DFT results

CoNi3Ge2Si2 (Pm) by r2SCAN → calculated bandgap energy 0.00 eV
Ti₃AlC₂ (P6₃/mmc, hexagonal), -3% equibiaxial strain in (0001), other strain components zero by PET-OMAD-S (machine-learned potential) → energy difference ΔE with respect to the unstrained lattice 29.75 meV/atom, mean in-plane stress σ_∥ (positive = tensile) -13.61 GPa
SbFeO3 (R3c), spins alternating (0001) planes by LDA (remark: doubtful) → calculated bandgap energy 0.49 eV
GeSi₃O₈ (C2, monoclinic), lattice parameters set to SnSi₃O₈ values by PBE+rVV10L+U → direction-averaged hole mass m_h (harmonic mean) 2.422 m0
PdNiSi₂ (P2₁/m, monoclinic), under biaxial strain of +2% in the (001) plane by r2SCAN → density of states within about 0.2 eV of the Fermi energy 0.288 states/eV per atom
YP₂ (P6/mmm, hexagonal) by PBEsol → atomic volume 18.1 A^3/atom
TaNbMoP₃ (R3, rhombohedral), under biaxial strain of +1.6% in the (101̄0) plane by SevenNet-0 (machine-learned potential) → atomic volume 15.7 A^3/atom
BiSbTe₃, two-dimensional crystal by PBE0@PBE → VBM depth below vacuum 5.78 eV
α-PbO2-type SnO2 (Pbcn) by rigid-ion Morse (force field) → atomic volume 11.8 A^3/atom [experiment: SnO2 (P42/mnm): volume 11.92 Å³/atom (diffraction)]
Mg₄SeTe₃ (P3m1, trigonal) by PBE → a-axis lattice constant 4.521 Å, lattice parameter c 14.68 Å, mass per unit volume 3.572 g/cm^3, average nearest-neighbour interatomic distance 2.728 Å, shortest Se nearest-neighbour distance 2.591 Å, longest Se bond length in the first coordination shell 2.693 Å
rhombohedral LaGaO₃ (R3̄c, rhombohedral), under biaxial strain of +0.75% in the (0001) plane by PBEsol (remark: without LO-TO splitting) → highest-frequency Γ mode without LO–TO splitting 681 1/cm
MgPbO2 (P4/nmm) by rev-vdW-DF2 → mass per unit volume 5.990 g/cm^3, average nearest-neighbour interatomic distance 2.167 Å, a-axis lattice constant 3.997 Å, lattice parameter c 9.144 Å, average Pb-site bond length (4 nearest neighbors) 2.335 Å
InGaAlAs₃ (Cm, monoclinic) by PBEsol → electron effective mass 0.04 m0
AlGaN₂ (P4/mmm, tetragonal), lattice parameters set to ScGaN₂ values by PBEsol → bulk modulus B_0 111 GPa
GdScO₃ (Pnma, orthorhombic), under biaxial strain of -1.5% in the (001) plane by PBE → maximum local spin moment 6.774 μB, energy difference ΔE with respect to the unstrained lattice 5.575 meV/atom, mean in-plane stress σ_∥ (positive = tensile) -4.460 GPa
KSrBr₃ (P4/mbm, tetragonal) by PET-OMAD-S (machine-learned potential) → lowest ω_opt(Γ) (< 0 if imaginary) -39.27 1/cm